r2SCAN run on MnCuSb2 (P-3m1) finished: ΔE_f = -0.07 eV atom⁻¹
r2SCAN run on rhombohedral NaRuTeO₆ (R3, rhombohedral) finished: ΔE_f = -1.12 eV atom⁻¹
r2SCAN run on orthorhombic WCoSi (Ama2, orthorhombic) finished: ΔE_f = -0.39 eV atom⁻¹
r2SCAN+rVV10 run on Ti7Cl16 (Pnnm) finished: ΔE_f = -1.93 eV atom⁻¹
r2SCAN+U run on cubic K₂AlCrF₆ (Fm-3m, cubic) finished: ΔE_f = -3.06 eV atom⁻¹
r2SCAN run on cubic antiperovskite Ca₃GeO (Pm-3m, cubic), nonmagnetic calculation finished: ΔE_f = -1.74 eV atom⁻¹
r2SCAN run on K2InBrF4 (P4/mmm) finished: ΔE_f = -2.64 eV atom⁻¹
r2SCAN run on TaNi3 (P21/m) finished: ΔE_f = -0.34 eV atom⁻¹
HSEsol run on LiAlSe2 (I-42d) finished: ΔE_f = -1.23 eV atom⁻¹
r2SCAN run on orthorhombic silver iodate (P2₁2₁2₁, orthorhombic) finished: ΔE_f = -0.29 eV atom⁻¹ [experiment: AgIO3 (Pca21): formation enthalpy -42.02 kcal/mol (298 K)]
r2SCAN run on Ca4FeO5 (R-3m) finished: ΔE_f = -2.80 eV atom⁻¹
PBE run on beta-silicon nitride finished: ΔE_f = -1.06 eV atom⁻¹ [experiment: formation enthalpy -828 kJ/mol, or -1.226 eV/atom (powder, 298.15 K, fluorine combustion calorimetry)]
PBEsol run on orthorhombic Bi₈O₉Se₃ (Imm2, orthorhombic) finished: ΔE_f = -1.03 eV atom⁻¹
r2SCAN+U run on hexagonal lithium ferrite (P6₃mc, hexagonal) finished: ΔE_f = -1.76 eV atom⁻¹
r2SCAN run on trigonal Na₂Pd₂Sn (P-3m1, trigonal) finished: ΔE_f = -0.35 eV atom⁻¹
PBE run on ErNi2B2 (C2/c) finished: ΔE_f = -0.57 eV atom⁻¹
r2SCAN run on Na5W14O44 (P-1) finished: ΔE_f = -2.32 eV atom⁻¹
r2SCAN+D4 run on monoclinic (C₂H₃N)₂(I₂) (C2/m, monoclinic) finished: ΔE_f = 0.01 eV atom⁻¹
r2SCAN+rVV10 run on monoclinic Nb₂I₇ (C2, monoclinic) finished: ΔE_f = -0.53 eV atom⁻¹
HSE06 run on hexagonal BaZn(BO₃)F (P-6, hexagonal) finished: ΔE_f = -2.69 eV atom⁻¹
r2SCAN run on hexagonal GdPtHg (P-62m, hexagonal) finished: ΔE_f = -0.90 eV atom⁻¹
PBE run on tetragonal Sm₂SiO₄Te (P4/nbm, tetragonal) finished: ΔE_f = -2.71 eV atom⁻¹
r2SCAN run on rhombohedral Li₂MnTeSe (R3m, rhombohedral) finished: ΔE_f = -1.06 eV atom⁻¹
vdW-DF-cx run on monoclinic arsenic trisulfide (Cm, monoclinic) finished: ΔE_f = -0.12 eV atom⁻¹ [experiment: As2S3 (P21/c): formation enthalpy -92 kJ/mol (with the value derived for the crystal, at 298 K, by fluorine combustion calorimetry)]